| compound | space group | expt. | theory | result |
|---|---|---|---|---|
| cubic Laves phase LuCo₂ | #227 | volume 15.06 Å³/atom (diffraction) | r2SCAN | volume 14.7 A^3/atom |
| Ba₂LaGaS₅ | #57 | - | r2SCAN | magnetic moment 0.00 Bohr magnetons per atom |
| TiMnAuP | #38 | - | r²SCAN+rVV10 | calculated band-gap energy 0.00 eV |
| β-V2O5 | P21/m | V2O5 (Pmmn): bulk modulus 50 GPa | r²SCAN+rVV10 | bulk elastic modulus 65 GPa |